Task: estimate the r2SCAN result for HfTiPd in Pnma.
Answer: atomic volume 18 A^3/atom

Q: What does MACE-MPA-0 (machine-learned potential) give for intermetallic Ni5Cu6 in C2/m?
A: The atomic volume is 11 A^3/atom.

Q: What does PBEsol give for MoPtNi2 in I4/mmm?
A: The atomic volume is 13 A^3/atom.

Task: estimate the PBEsol result for intermetallic Sr5Ca in P-62m.
Answer: atomic volume 50 A^3/atom

Task: estimate the PBEsol result for intermetallic Hf2Co2In in P4/mbm.
Answer: atomic volume 16 A^3/atom

Task: estimate the r2SCAN result for intermetallic SrAu4CuGa2 in R-3m.
Answer: atomic volume 20 A^3/atom

Task: estimate the MACE-MPA-0 (machine-learned potential) result for Mg2Zn4Se4TeS in Cm.
Answer: atomic volume 25 A^3/atom

Task: estimate the PBEsol result for the magnesium manganese silicide MgMnSi in P4/nmm.
Answer: atomic volume 15 A^3/atom

Task: estimate the PBEsol result for SrCaZn2Sn2 in P3m1.
Answer: atomic volume 24 A^3/atom

Task: estimate the PET-OMat-S (machine-learned potential) result for the molybdenum cobalt silicide MoCo3Si4 in R3.
Answer: atomic volume 12 A^3/atom

Task: estimate the r2SCAN-L result for strontium carbonate in P21/m.
Answer: atomic volume 13 A^3/atom
When SrCO3 (Pnma) is measured, the volume is 12.76 Å³/atom (diffraction).

Task: estimate the rev-vdW-DF2 result for ZrSnTe10 in Amm2.
Answer: atomic volume 34 A^3/atom

Q: What does r2SCAN give for ZnAlNO in Pca21?
A: The atomic volume is 11 A^3/atom.

Task: estimate the r2SCAN result for calcium scandate in Cmcm.
Answer: atomic volume 12 A^3/atom
When CaSc2O4 (Pnma) is measured, the volume is 11.80 Å³/atom (diffraction).

Task: estimate the PBEsol result for Ca8Bi3AsO2 in Amm2.
Answer: atomic volume 25 A^3/atom

Task: estimate the PBEsol result for Pt8Zn4SiGe3 in Cm.
Answer: atomic volume 16 A^3/atom